Ti4Ru (I4/m, No. 87) by r2SCAN -> net spin moment 0.00 μ_B/atom
Rb2ZrBr6 (Fm-3m, No. 225) by evGW0 from r2SCAN -> minimum direct band gap (evGW0) 5.49 eV
BaSrYTaO6 (F-43m) by r2SCAN -> net spin moment 0.00 μ_B/atom
CsLi2Bi (Pmmn, No. 59) by HSE06 -> calculated E_g^dir 0.90 eV
Fe2P-type titanium dioxide by PBE -> ΔH_f -2.71 eV/atom; vs expt.: TiO2 (phase not stated): formation enthalpy = -944.7 kJ/mol, or -3.264 eV/atom (298 K)
Cs2KAuF6 (I4/mmm) by HSE06 -> calculated band gap E_g 3.11 eV
BaFeAs2 (P2_1/m, No. 11) by r2SCAN -> mass density 5.79 g/cm³, signed distance to the hull of all other phases (positive above) 33 meV/atom, cohesive energy per atom 3.87 eV/atom, DOS at the Fermi level 0.01 per eV per atom
LaCuAu2Si (I4mm, No. 107) by r2SCAN -> ΔH_f -0.57 eV/atom
ScHfFe3Ga (P-3m1, No. 164) by r2SCAN -> largest site-resolved magnetic moment 2.42 Bohr magnetons, μ_0M 0.00 T, abs((N_↑ − N_↓)/(N_↑ + N_↓)) at E_F 0.0 %, E(lowest non-FM order) − E(FM) -33 meV per magnetic atom
Cs2ZrCl6 (Fm-3m) by HSE06 -> calculated E_g^dir 5.02 eV; vs expt.: Cs2ZrCl6 (Fm-3m): optical gap = 4.77 eV (nanostructure, UV-visible absorption onset)
La2YAuO4 (P4/mmm) by PBE -> ΔH_f -2.88 eV/atom
Cs2LiLaBr6 (CLLB) (P-3m1, No. 164) by r2SCAN+rVV10 -> atomic volume 35.4 Å³ per atom
BaZrSe3 (Fddd) by r2SCAN+rVV10 -> ΔH_f -1.78 eV/atom
Cs2AgPdCl5 (P4/mmm, No. 123) by r2SCAN+rVV10 -> ΔH_f -1.49 eV/atom
Mn2TiGa (Fm-3m, No. 225) by r2SCAN -> ΔH_f -0.27 eV/atom
Ta4B2N3 (P-6m2) by PBE -> mass density 13.99 g/cm³, signed distance to the hull of all other phases (positive above) 119 meV/atom, cohesive energy per atom 7.69 eV/atom, DOS at the Fermi level 0.34 per eV per atom
KOCN (P4mm) by r2SCAN -> calculated band gap E_g 4.78 eV
BiMnS2Br (C2/m, No. 12) by r2SCAN -> net spin moment 0.00 μ_B/atom
Tl3PbF5 (I4, No. 79) by r2SCAN+rVV10 -> net spin moment 0.00 μ_B/atom
Co2NiGa (I-4m2, No. 119) by PBE -> ΔH_f -0.14 eV/atom
BaHgSe2 (I4/mcm, No. 140) by HSE06 -> calculated E_g^dir 2.42 eV; vs expt.: BaHgSe2 (Pmc21): band gap = 1.56 eV (optical diffuse reflectance spectroscopy)
CsScSe2 (P63/mmc) by r2SCAN with spin-orbit coupling -> VB-edge spin splitting Δ_v from r2SCAN 0.000 meV, r2SCAN-calculated Rashba SOC parameter α of the VB edge 0.00 eV Å, CBM spin splitting (r2SCAN) 0.000 meV, r2SCAN Rashba coefficient α_R at the CBM 0.00 eV Å, r2SCAN VBM valley splitting 0.000 meV
CuCoF6 (P-1, No. 2) by r2SCAN+U -> calculated band gap E_g 1.54 eV
Ba2AuGe3 (Fmmm, No. 69) by r2SCAN -> mass density 6.85 g/cm³, cohesive energy per atom 3.92 eV/atom, DOS at the Fermi level 0.14 per eV per atom
Pb2SnF6 (Fmm2, No. 42) by r2SCAN -> ΔH_f -2.47 eV/atom
Rb2SiI6 (Fm-3m) by HSE06 with spin-orbit coupling -> calculated band gap E_g 0.55 eV
TlFeSe2 (Pna2_1, No. 33) by r2SCAN -> ΔH_f -0.43 eV/atom
YMnAs2 (P21/m) by r2SCAN -> mass density 6.18 g/cm³, signed distance to the hull of all other phases (positive above) 137 meV/atom, cohesive energy per atom 4.27 eV/atom, DOS at the Fermi level 0.29 per eV per atom
CoNbF6 (P-1, No. 2) by r2SCAN+U -> calculated band gap E_g 0.66 eV
Li2Mg(CO3)2 (R3, No. 146) by r2SCAN+rVV10 -> mass density 2.62 g/cm³, signed distance to the hull of all other phases (positive above) 54 meV/atom, cohesive energy per atom 5.51 eV/atom
MgIrGe (Pnma, No. 62) by r2SCAN -> atomic volume 16.3 Å³ per atom
Eu2InN (R-3m, No. 166) by r2SCAN -> mass density 7.51 g/cm³, signed distance to the hull of all other phases (positive above) 88 meV/atom, cohesive energy per atom 3.72 eV/atom, DOS at the Fermi level 1.54 per eV per atom